Computed values

3R-CaSi2, -1.2% biaxial strain in the (0001) plane by PW91 → calculated VBM–CBM gap 0.0 eV; vs expt.: unstrained CaSi2 (3-layer polytype, R-3m): band gap = 0 eV (metallic, no gap)
TeO3 (#167) by HSE06@PBE → calculated minimum direct band gap 2.409 eV
WO3 (#130), at 8 GPa by HSE06@PBE → calculated minimum direct band gap 2.973 eV; vs expt.: WO3 (P21/c) at ambient pressure: smallest direct gap = 3.5 eV (direct optical gap, photoelectrochemical)
WTeMoO9 (#156) by GGA-PBEsol → lattice parameter along the a axis 5.348 angstrom, c-axis length 6.547 angstrom, ρ 5.646 g/cm^3, mean NN distance 1.887 angstrom
epsilon-FeSi, +1% biaxial strain in the (111) plane by TPSS → calculated VBM–CBM gap 0.2 eV; vs expt.: unstrained FeSi (P213): band gap = 0.06 eV (electrical transport)
Co3Ag3In2Bi2 (#25) by r²SCAN → electronic density of states near the Fermi level (within about 0.2 eV) 0.419 states/eV per atom, spin polarization near E_F -29.69 %, largest on-site spin moment 1.590 μ_B
SnSi6C7 (#160) by PET-MAD-S 1.6+D3(BJ) (machine-learned potential) → ΔH_f -0.1 eV per atom
OsO4 (#15) by r2SCAN+rVV10 → average volume per atom 15 Å3/atom; vs expt.: OsO4 (C2): volume = 16.43 Å³/atom (diffraction)
Ga2InHf2N5 (#166) by r²SCAN (remark: doubtful: it includes the strain energy of another functional's geometry) → ΔH_f -0.9 eV per atom
PbHfN2 (P4/nmm), on the lattice of PbTiN2 by GGA-PBEsol → effective mass of electrons 0.19 m0
Sr2HfPbO6 (#225) by revPBE → harmonic mean of the directional hole effective masses 1.311 m0
MnFeCoNi (#25) by MEAM (force field) → average volume per atom 11 Å3/atom
anatase-type ZrO2 (I41/amd) by r²SCAN → average volume per atom 14 Å3/atom; vs expt.: ZrO2 (P21/c): volume = 11.88 Å³/atom (diffraction)
TiTaNb2Co8 (#160), +3% biaxial strain in the (0001) plane by WC → electronic density of states near the Fermi level (within about 0.4 eV) 1.560 states/eV per atom
hexagonal CdTe by GGA-PBEsol → lowest zone-center optical phonon frequency (negative if imaginary) 26.89 cm^-1
GeSSe, sheet by GGA-PBE (remark: doubtful) → ionization potential 6.0 eV